Simulation summary

HfTaSnTe<sub>6</sub> in P3m1, #156 | OFR2 (remark: doubtful: it includes the strain energy of another functional's geometry) | formation energy -0.43 eV/atom
IrNi<sub>4</sub> in I4/mmm, #139 | r2SCAN+rVV10 | density of states within about 0.2 eV of the Fermi level 1.283 states/eV per atom | spin polarisation near the Fermi level -54.82 % | largest spin moment on one atom 0.808 μB
MgZr<sub>2</sub>Mo in P4/mmm, #123, +0.75% [001] uniaxial strain | PBEsol | volume 20.0 Å³/atom
In<sub>3</sub>B<sub>3</sub>N<sub>4</sub>P<sub>2</sub> in P3m1, #156, cell parameters taken from Ga<sub>3</sub>B<sub>3</sub>N<sub>4</sub>P<sub>2</sub> | r2SCAN | density of states within about 0.4 eV of the Fermi level 0.125 states/eV per atom
TaW<sub>2</sub>C in Cmmm, #65 | r2SCAN | lowest optical phonon at the zone centre (negative if imaginary) 92.13 cm⁻¹
Y<sub>3</sub>Ni<sub>2</sub>Zn<sub>3</sub> in P-62m, #189 | r2SCAN | density 6.187 g/cm³ | mean distance to the nearest neighbour 2.757 Å | lattice constant a 6.964 Å | lattice constant c 3.708 Å | mean distance from the Zn site to its 10 nearest neighbours 2.968 Å
Fe<sub>3</sub>Ni<sub>7</sub> in C2/m, #12, under biaxial strain of +1.5% in the (001) plane | MEAM (force field) | energy relative to the unstrained cell 4.944 meV/atom | mean in-plane stress, positive in tension 4.598 GPa
Mg<sub>2</sub>SiO<sub>4</sub> in P-3m1, #164, -0.75% [1-100] uniaxial strain | rigid-ion Morse (force field) | volume 10.7 Å³/atom; vs measured: unstrained Mg2SiO4 (Pnma): volume = 10.34 Å³/atom (diffraction)
MnRh<sub>3</sub>O<sub>8</sub> in R-3m, #166 | GAM (remark: doubtful) | net magnetic moment 0.01 μB/atom
Ni<sub>5</sub>Si in Cmmm, #65 | PBEsol | formation energy -0.32 eV/atom
Sr<sub>3</sub>PbTi<sub>2</sub>O<sub>9</sub> in P-3m1, #164 | r2SCAN | volume 13.0 Å³/atom
V<sub>3</sub>Sb in Cmcm, #63 | PET-OMAD-S (machine-learned potential) | formation energy -0.13 eV/atom
Hg<sub>2</sub>GeSiAs<sub>4</sub> in Fmm2, #42 | r2SCAN | density 6.665 g/cm³ | mean distance to the nearest neighbour 2.471 Å | lattice constant a 8.066 Å | lattice constant b 8.068 Å | lattice constant c 12.28 Å | mean distance from the Ge site to its 4 nearest neighbours 2.505 Å
CdHg<sub>3</sub>Se<sub>2</sub>Te<sub>2</sub> in Cmm2, #35 | r2SCAN | formation energy -0.31 eV/atom
In4HgTe3 in P2/c | r2SCAN | formation energy -0.30 eV/atom
Ca<sub>2</sub>CuF<sub>8</sub> in C2/m, #12, under biaxial strain of +1% in the (010) plane | SevenNet-l3i5 (machine-learned potential) | energy relative to the unstrained cell 1.197 meV/atom | mean in-plane stress, positive in tension 1.381 GPa
ZrMoSi2C4 in P3m1, P3m1 order with 10% unlike pairs | HSE06 (remark: doubtful: it includes the strain energy of another functional's geometry) | formation energy 0.10 eV/atom
In2S3 in R-3c, -0.75% uniaxial strain along [0001] | LDA (remark: doubtful: the gap is so narrow that the bands may be inverted) | mean electron effective mass 0.06 m_e
BaCaMn4Bi4 in Pm | HSE06 (remark: not the ground state) | calculated band gap 0.00 eV
LuVO<sub>3</sub> perovskite, pressure: 5 GPa | PBEsol | net magnetic moment 0.40 μB/atom
La<sub>2</sub>NiPtO<sub>6</sub> in C2/m, #12, ferromagnetic alignment | HSE06 | calculated band gap 3.36 eV
stannite Cu2ZnGeS4 in I-42m | r2SCAN | volume 18.5 Å³/atom
InHBrI in P3m1, #156 | rev-vdW-DF2 | density of states within about 0.4 eV of the Fermi level 0.474 states/eV per atom
C<sub>6</sub>H<sub>12</sub>N<sub>2</sub>S<sub>4</sub> in P-1, #2 | rVV10 | calculated smallest direct gap 0.552 eV
BaSrGeS4 in P21/m, -1.6% uniaxial strain along [100] | r2SCAN (remark: doubtful) | mean electron effective mass 0.87 m_e
Sc5HfN5 in C2/m, at 6 GPa | r2SCAN+SOC | density of states within about 0.4 eV of the Fermi level 0.270 states/eV per atom
Ir<sub>2</sub>TiGa in Fm-3m, #225, cell parameters taken from Ir<sub>2</sub>ZnGa | LDA | density of states within about 0.2 eV of the Fermi level 1.304 states/eV per atom | mean Fermi velocity 1.953 10⁵ m/s
Pb<sub>4</sub>Sn<sub>3</sub>Se<sub>2</sub>Te<sub>5</sub> in R3m, #160, under biaxial strain of -2.25% in the (0001) plane | PBEsol | energy relative to the unstrained cell 6.977 meV/atom | mean in-plane stress, positive in tension -1.613 GPa
TiNb6Au in Amm2 | r2SCAN | density of states within about 0.2 eV of the Fermi level 0.832 states/eV per atom
SnGe5SeTe5 in Cm, -1.5% uniaxial strain along [001] | PBEsol | volume 26.1 Å³/atom
Mg<sub>3</sub>Zn<sub>3</sub>Se<sub>5</sub>Te in P3m1, #156 | LDA | calculated band gap 0.70 eV
ordered Hf<sub>0.5</sub>Zr<sub>0.5</sub>Mg<sub>2</sub> in Immm, #71 | MACE-MPA-0 (machine-learned potential) | formation energy 0.14 eV/atom